DFT results

Formula  Space group  Case  Functional  Remark  Result  expt.
Ag$_{2}$GeS$_{3}$  Cc  -  SOGGA  doubtful: it includes the strain energy of another functional's geometry  ΔE$_{f}$ -0.21 eV atom⁻¹  Ag2GeS3 (Cmc21): formation enthalpy = -198 kJ/mol (298 K, EMF)
Mn3Si  P63/mmc  spins up-up-down  HSE06  doubtful: it includes the strain energy of another functional's geometry  energy difference ΔE with respect to the FM-initialised solution -133.7 meV per Mn atom  -
Bi$_{2}$CsK$_{4}$Li  P3m1  -  optPBE-vdW  doubtful: it includes the strain energy of another functional's geometry  ΔE$_{f}$ -0.39 eV atom⁻¹  -
C$_{14}$H$_{4}$Cl$_{6}$N$_{4}$  P$\bar{1}$  -  HSE06+D3(BJ)  -  calculated direct gap E$_{g}$,dir 3.322 eV; modulus of rigidity (Hill average) 5.95 GPa; VRH Young's modulus 15.26 GPa; polycrystalline Poisson's ratio ν (Hill average) 0.282  -
Au$_{2}$GeSe$_{3}$  Cmc2$_{1}$  -1.5% biaxial strain in the (100) plane  r2SCAN+D3(BJ)  -  unit-cell edge length a 12.10 angstrom; unit cell dimension b 8.111 angstrom; length of lattice vector c 6.258 angstrom; ρ$_{calc}$ 7.610 g/cm3; average nearest-neighbor distance ⟨d$_{NN}$⟩ 2.387 angstrom; shortest Au nearest-neighbour distance 2.433 angstrom  -
Ga$_{2}$STe$_{2}$  R$\bar{3}$m  on the lattice of Sb2STe2  r2SCAN+rVV10  -  average nearest-neighbor distance ⟨d$_{NN}$⟩ 2.767 angstrom; avg. NN distance at the Ga site (6 neighbors) 2.823 angstrom  -
Ge$_{2}$InO$_{7}$Sc  C2/m  C2 order with 67% unlike pairs  r2SCAN  -  electron effective mass m* 0.37 m₀  -
KBe2BO3F2  R32  -  r2SCAN  -  unit-cell edge length a 4.430 angstrom; length of lattice vector c 18.43 angstrom; ρ$_{calc}$ 2.447 g/cm3; average nearest-neighbor distance ⟨d$_{NN}$⟩ 1.591 angstrom  a = 4.427, c = 18.744 Å (diffraction), density = 2.4 g/cm³ (single crystal)
CoCuW  I4mm  on the lattice of WRuCu  r2SCAN+rVV10  -  calculated band gap 0.00 eV  -
ordered TiSe$_{0.75}$Te$_{1.25}$  Cm  on the lattice of Mo4Se3Te5  r2SCAN+rVV10  -  electronic DOS in a window of about ±0.4 eV centered on the Fermi energy 0.546 states/eV per atom  -
Al$_{4}$Cu$_{3}$La$_{2}$Mg  P$\bar{4}$m2  -  r2SCAN+SOC  -  ΔE$_{f}$ -0.36 eV atom⁻¹  -
PbGe3  R3m  -  PET-OMAD-S (machine-learned potential)  without LO-TO splitting  maximum zone-center phonon frequency (no LO-TO splitting) 254 cm⁻¹  -
CrNi$_{6}$Si  P4/mmm  -  r2SCAN  -  electronic DOS in a window of about ±0.2 eV centered on the Fermi energy 0.922 states/eV per atom; spin polarisation near the Fermi level 24.98 %; maximum local spin moment 2.249 μ_B  -
Sn4N  Cmce  -  PBEsol  -  volume 22.0 Å^3/atom  -
La2NiPdZn  Imm2  -  HSE12s  -  electronic DOS in a window of about ±0.2 eV centered on the Fermi energy 0.563 states/eV per atom  -
CaAuBi  P63/mmc  -  r2SCAN  -  unit-cell edge length a 4.787 angstrom; length of lattice vector c 8.269 angstrom; ρ$_{calc}$ 9.025 g/cm3; average nearest-neighbor distance ⟨d$_{NN}$⟩ 2.993 angstrom  -
Mn2C  P63/mmc  -  PET-OMat-S (machine-learned potential)  -  B$_{0}$ 269 GPa  -
CN$_{2}$Zr$_{3}$  P6$_{3}$/mmc  -  WC  -  electronic DOS in a window of about ±0.4 eV centered on the Fermi energy 0.268 states/eV per atom  -
In3AlP2Sb2  Cm  -  SevenNet-0 (machine-learned potential)  -  B$_{0}$ 46 GPa  -
platinum(II) oxide  Fm$\bar{3}$m  -  PBEsol  -  electronic DOS in a window of about ±0.2 eV centered on the Fermi energy 0.567 states/eV per atom; mean Fermi velocity ⟨v$_{F}$⟩ 7.952 10⁵ m/s; energy per atom referenced to the P42/m structure 747.5 meV/atom  -
Ag$_{2}$InSc$_{3}$  P4/mmm  -  PBEsol  -  elastic stiffness c33 104.0 GPa; elastic stiffness c44 56.64 GPa; polycrystalline Poisson's ratio ν (Hill average) 0.318; longitudinal wave velocity of the polycrystalline aggregate 4.559 km s⁻¹; transverse elastic wave velocity in the polycrystal 2.353 km s⁻¹; elastic-constant Debye temperature T$_{D}$ 288.2 K  -
NaAu3VTe4  P-43m  -  SevenNet-0 (machine-learned potential)  without LO-TO splitting  maximum zone-center phonon frequency (no LO-TO splitting) 191 cm⁻¹  -
MgSe$_{4}$Sn$_{2}$Sr  Imma  Imma order with 46% unlike pairs  HSE06  doubtful: it includes the strain energy of another functional's geometry  ΔE relative to the P2/m configuration 0.199 meV/atom  -
Ag$_{2}$Al$_{6}$Cu  Immm  -  PBEsol  without LO-TO splitting  maximum zone-center phonon frequency (no LO-TO splitting) 301 cm⁻¹  -